First-principles data

| Crystal | Symmetry | Case | Theory | Remark | Result | lab value |
|---|---|---|---|---|---|---|
| InGa3Se4 | P3m1, #156 | - | SCAN | - | calculated energy gap 1.0 eV | - |
| CuInAsCl | R3m, #160 | - | PBE+D3(BJ) | doubtful | average electron speed at the Fermi level 4.718 10⁵ m/s | - |
| Y2InN3 | P-3m1, #164 | - | LDA | - | arithmetic mean of the Voigt and Reuss shear moduli 102.0 GPa; VRH Young's modulus 258.7 GPa; elastic constant C11 350.1 GPa; elastic constant C12 115.1 GPa; elastic constant C13 102.6 GPa | - |
| Al3P2As | P3m1 | +3.38% shear strain between [11-20] and [1-100] | PBEsol | - | average nearest-neighbor distance ⟨d_NN⟩ 2.378 Å; smallest first-neighbour distance of arsenic 2.415 Å; longest As bond length in the first coordination shell 2.454 Å | - |
| Ni4PtSi3 | R3, #146 | - | MACE-MPA-0 (machine-learned potential) | - | elastic constant C11 202.8 GPa; elastic constant C12 153.2 GPa; elastic constant C13 111.2 GPa; elastic constant C33 235.2 GPa; elastic constant C44 -33.33 GPa | - |
| CuCrO2 | C2/m, #12 | biaxially strained by +1% in the (001) plane | PBEsol+U | - | largest single-site spin moment (m_max) 2.769 Bohr magnetons | CuCrO2 (R-3m): ordered moment = 2.8 μB (for Cr, give or take 0.2, the largest moment of an elliptical helix, at 5 K, by neutron diffraction, on a single crystal) |
| Mn2FeCo | P4/mmm, #123 | -1% [001] uniaxial strain | SCAN | - | total magnetic moment per atom 1.8 μB/atom | - |
| rhombohedral LaAlO3 | - | +0.75% [11-20] uniaxial strain | MACE-MPA-0 (machine-learned potential) | - | minimum optical phonon frequency ω_min at the Γ point (imaginary modes negative) 31.71 1/cm | - |
| GaAlP2 | P3m1, #156 | -2% [11-20] uniaxial strain | GFN1-xTB (tight binding) | - | mean atomic volume 22 A^3/atom | - |
| Pt5CoSi2Ge | Pm, #6 | biaxially strained by +2% in the (001) plane | PBEsol | - | longest Co bond length in the first coordination shell 2.401 Å; lattice strain perpendicular to the (001) planes -2.379 % | - |
| Ta2Si3C5 | I-4m2, #119 | biaxially strained by -0.8% in the (001) plane | PET-OMAD-S (machine-learned potential) | - | strain energy 1.506 meV atom⁻¹; mean biaxial stress (tension positive) -2.578 GPa | - |
| CuBiCl4 | C2/m, #12 | - | PET-OMat-S+D3(BJ) (machine-learned potential) | - | mean atomic volume 25 A^3/atom | - |